{"compound": "MgHfO3", "space_group": "R3m", "method": "GGA-PBE", "remark": "without LO-TO splitting", "highest optical phonon frequency at Γ [cm^-1]": 673}
{"compound": "ZnTe (zinc telluride)", "space_group": "P63mc, #186", "method": "DFT-LDA", "remark": "without LO-TO splitting", "highest optical phonon frequency at Γ [cm^-1]": 218, "observed": "ZnTe (zinc blende, F-43m): highest zone-centre phonon 177 cm⁻¹ (single crystal, 300 K, off-resonance Raman)"}
{"compound": "AlGaIn4N6", "space_group": "P3m1, #156", "method": "GGA-PBEsol", "remark": "without LO-TO splitting", "highest optical phonon frequency at Γ [cm^-1]": 745}
{"compound": "AlGa3P4", "space_group": "P3m1, #156", "method": "GGA-PBEsol", "remark": "without LO-TO splitting", "highest optical phonon frequency at Γ [cm^-1]": 443}
{"compound": "β-tin germanium", "method": "PET-MAD-S 1.6 (machine-learned potential)", "remark": "without LO-TO splitting", "highest optical phonon frequency at Γ [cm^-1]": 151, "observed": "Ge (diamond type, Fd-3m): highest zone-centre phonon 301 cm⁻¹ (Raman scattering)"}
{"compound": "HfTe2", "space_group": "P-3m1", "system": "-4.5% uniaxial strain along [1-100]", "method": "optB88-vdW", "remark": "without LO-TO splitting", "highest optical phonon frequency at Γ [cm^-1]": 176}
{"compound": "wurtzite boron monophosphide", "system": "at 10 GPa", "method": "PET-MAD-S 1.6 (machine-learned potential)", "remark": "without LO-TO splitting", "highest optical phonon frequency at Γ [cm^-1]": 859, "observed": "BP (zinc blende, F-43m) at ambient pressure: highest zone-centre phonon 794 cm⁻¹ (300 K, Raman scattering)"}
{"compound": "Ir3Ta3Ge2Si", "space_group": "P-6, #174", "method": "MACE-MPA-0 (machine-learned potential)", "remark": "without LO-TO splitting", "highest optical phonon frequency at Γ [cm^-1]": 421}
{"compound": "InSb (indium(III) antimonide)", "system": "-1% uniaxial strain along [001]", "method": "PBE+D3(BJ)", "remark": "without LO-TO splitting", "highest optical phonon frequency at Γ [cm^-1]": 174, "observed": "unstrained InSb (zincblende, F-43m): highest zone-centre phonon 179.6 cm⁻¹ (300 K, polarized micro-Raman)"}
{"compound": "B2 AlRu", "space_group": "Pm-3m", "method": "SCAN", "remark": "without LO-TO splitting", "highest optical phonon frequency at Γ [cm^-1]": 338}
{"compound": "C15 Fe2Zr", "space_group": "Fd-3m, #227", "method": "SevenNet-0 (machine-learned potential)", "remark": "without LO-TO splitting", "highest optical phonon frequency at Γ [cm^-1]": 295}
{"compound": "Al4PAs3", "space_group": "Amm2, #38", "method": "GFN1-xTB (tight binding)", "remark": "without LO-TO splitting", "highest optical phonon frequency at Γ [cm^-1]": 393}
{"compound": "LaB6 (lanthanum hexaboride)", "space_group": "Pm-3m, #221", "system": "+4.5% shear strain between [110] and [001]", "method": "PET-OMat-S (machine-learned potential)", "remark": "without LO-TO splitting", "highest optical phonon frequency at Γ [cm^-1]": 1259, "observed": "unstrained LaB6 (Pm-3m): highest zone-centre phonon 1262 cm⁻¹ (single crystal, A1g mode, highest of the Raman-active modes, Raman scattering)"}
{"compound": "BiRbO2", "space_group": "C2/c, #15", "method": "MACE-MPA-0 (machine-learned potential)", "remark": "without LO-TO splitting", "highest optical phonon frequency at Γ [cm^-1]": 520}
{"compound": "monoclinic NiP2", "space_group": "C2/c", "system": "+1.6% biaxial strain in the (100) plane", "method": "MACE-MPA-0+D3(BJ) (machine-learned potential)", "remark": "without LO-TO splitting", "highest optical phonon frequency at Γ [cm^-1]": 364}
{"compound": "InGaSSe", "space_group": "P-6m2", "system": "+0.75% biaxial strain in the (0001) plane", "method": "PET-OMAD-S+D3(BJ) (machine-learned potential)", "remark": "without LO-TO splitting", "highest optical phonon frequency at Γ [cm^-1]": 319}